{"compound": "half-Heusler ScPdSb", "system": "ε_biax = +2.25% in the (110) plane", "method": "GGA-PBE", "lowest zone-center optical phonon frequency (negative if imaginary) [cm⁻¹]": 148.9}
{"compound": "thortveitite-type Mg2As2O7", "system": "ε_biax = +3% in the (010) plane", "method": "PBE0@PBE", "calculated E_g^dir [eV]": 5.651}
{"compound": "PdAuBi8", "space_group": "C222", "system": "-2.25% uniaxial strain along [010]", "method": "GGA-PBEsol", "maximum distance from Bi to its first-shell neighbors [angstrom]": 3.623, "mean strain normal to the load axis [%]": 0.762}
{"compound": "Sn2Re2S7Se", "space_group": "P3m1", "method": "r²SCAN", "calculated energy band gap [eV]": 0.0}
{"compound": "SrPbZr2O6", "space_group": "I-42m", "method": "revTPSS", "remark": "doubtful", "CBM effective mass [m0]": 0.48}
{"compound": "NaYPd10", "space_group": "P6/mmm", "system": "uniaxially strained by -1.6% along [0001]", "method": "GGA-PBEsol", "average volume per atom [Å³ per atom]": 17}
{"compound": "Sn2HfS6", "space_group": "P-3m1", "system": "ε_biax = -1% in the (0001) plane", "method": "GGA-PBEsol", "calculated E_g^dir [eV]": 1.568}
{"compound": "In2PN", "space_group": "P-4m2", "method": "GGA-PBEsol", "remark": "without LO-TO splitting", "highest phonon wavenumber at q = 0 (without LO–TO splitting) [cm⁻¹]": 427}
{"compound": "YGaO3", "space_group": "P63/mmc", "method": "GGA-PBEsol", "CBM effective mass [m0]": 0.34}
{"compound": "Zn2Mn3SbO8", "space_group": "P63mc", "method": "PBE+U", "maximum spin magnetic moment on a single atom [Bohr magnetons]": 4.410}
{"compound": "ordered Sn0.5Ge0.5Se", "space_group": "R-3m", "method": "GGA-PBE", "lowest zone-center optical phonon frequency (negative if imaginary) [cm⁻¹]": -65.47}
{"compound": "ScRuP", "space_group": "P-62m", "system": "biaxially strained by +2% in the (0001) plane, cell otherwise fixed", "method": "LDA", "DOS near E_F (about ±0.2 eV) [states/eV per atom]": 0.353}
{"compound": "ZrPbS4", "space_group": "P3m1", "method": "GGA-PBE", "remark": "doubtful: it includes the strain energy of another functional's geometry", "formation enthalpy [eV per atom]": -0.8}
{"compound": "SnSi3O8", "space_group": "P-4", "method": "LDA", "CBM effective mass [m0]": 2.59}
{"compound": "ordered Si0.75Sn0.25", "space_group": "P-4m2", "system": "biaxially strained by +1.6% in the (001) plane, cell otherwise fixed", "method": "GW (G0W0@PBE)", "calculated energy band gap [eV]": 0.7}
{"compound": "YIn2N3", "space_group": "P-3m1", "method": "GGA-PBE", "CBM effective mass [m0]": 0.12}
{"compound": "Cu6ZnGe", "space_group": "P-6m2", "system": "uniaxial [0001] strain of +2%, laterally clamped", "method": "GGA-PBEsol", "nearest-neighbor distance averaged over all atoms [angstrom]": 2.558, "shortest Ge–X distance (X in the first shell) [angstrom]": 2.574, "maximum distance from Ge to its first-shell neighbors [angstrom]": 2.609}
{"compound": "Na2Zn3GeAs4", "space_group": "C222", "method": "GGA-PBEsol", "average volume per atom [Å³ per atom]": 21}
{"compound": "zinc-blende CdSe", "space_group": "F-43m", "method": "PBE+D3(BJ)", "remark": "without LO-TO splitting", "highest phonon wavenumber at q = 0 (without LO–TO splitting) [cm⁻¹]": 167, "expt.": "zone-centre TO phonon = 169 cm⁻¹ (zincblende, 300 K)"}
{"compound": "WSTe", "space_group": "P-6m2", "system": "P = 6 GPa", "method": "PBE+D3(BJ)", "ΔV/V_0 [%]": -7.830}
{"compound": "HfNbN2", "space_group": "P-3m1", "system": "on the lattice of HfZrN2", "method": "r²SCAN", "remark": "doubtful", "DOS near E_F (about ±0.2 eV) [states/eV per atom]": 0.164}
{"compound": "CdZnSSe", "space_group": "Pmm2", "system": "-1.6% uniaxial strain along [001]", "method": "WC", "calculated E_g^dir [eV]": 0.764, "expt.": "Cd0.5Zn0.5S0.5Se0.5 (wurtzite, P63mc): band gap = 2.45 eV (film, 300 K, optical transmission)"}
{"compound": "Zr2MoRu3Si3", "space_group": "Amm2", "method": "GGA-PBE", "remark": "doubtful: it includes the strain energy of another functional's geometry", "formation enthalpy [eV per atom]": -0.7}
{"compound": "AuInSeTe", "space_group": "R3m", "system": "uniaxially strained by +1.6% along [0001]", "method": "GGA-PBE", "DOS near E_F (about ±0.2 eV) [states/eV per atom]": 0.221, "mean carrier speed at the Fermi energy [10⁵ m/s]": 4.262}
{"compound": "Fe2Ta4S5Se5", "space_group": "Cm", "system": "antiferromagnetic order between adjacent (001) planes", "method": "PBE+D3(BJ)", "average volume per atom [Å³ per atom]": 20}
{"compound": "rock-salt NaF", "space_group": "Fm-3m", "system": "+0.75% biaxial strain in the (111) plane", "method": "GW (G0W0@PBE)", "calculated energy band gap [eV]": 10.5, "expt.": "unstrained NaF (Fm-3m): band gap = 11.5 eV"}
{"compound": "HfSe2", "system": "atomically thin sheet", "method": "MACE-MPA-0 (machine-learned potential)", "remark": "without LO-TO splitting", "highest phonon wavenumber at q = 0 (without LO–TO splitting) [cm⁻¹]": 208}
{"compound": "κ-Hf9W4S", "system": "ε_biax = -2% in the (0001) plane", "method": "MACE-MPA-0 (machine-learned potential)", "average volume per atom [Å³ per atom]": 20}
{"compound": "Janus PtSSe", "space_group": "P3m1", "method": "PBE+D3(BJ)", "mass per unit volume [g/cc]": 9.203, "nearest-neighbor distance averaged over all atoms [angstrom]": 2.452, "lattice parameter a [angstrom]": 3.678, "lattice constant c [angstrom]": 4.714, "mean bond length between the Pt site and its 6 nearest neighbours [angstrom]": 2.463}
{"compound": "calcite-type VBO3", "space_group": "R-3c", "method": "CHGNet 0.3.0 (machine-learned potential)", "remark": "without LO-TO splitting", "highest phonon wavenumber at q = 0 (without LO–TO splitting) [cm⁻¹]": 963}
{"compound": "SrZnVO4", "space_group": "I4mm", "method": "GGA-PBEsol", "DOS near E_F (about ±0.2 eV) [states/eV per atom]": 0.496, "electron spin polarization in an energy window around E_F [%]": 72.60, "maximum spin magnetic moment on a single atom [Bohr magnetons]": 0.609}
{"compound": "Ti2SiGe", "space_group": "P-6m2", "method": "LDA", "remark": "doubtful", "DOS near E_F (about ±0.2 eV) [states/eV per atom]": 0.491}